DFT results

According to DFT-LDA, CeRuPO in P4/nmm (at 20 GPa) has a magnetization M of 0.00 Bohr magnetons per atom. In experiments on CeRuPO (tetragonal ZrCuSiAs type, P4/nmm) at ambient pressure, the saturation moment per atom is 0.1075 μB (single crystal, along c, 2 K, SQUID magnetization).

At the LAK level, InAlPSb in Pmm2 (+1.5% shear deformation between [010] and [100]) shows an E_strain of 0.431 meV/atom and a shear stress of 0.327 GPa.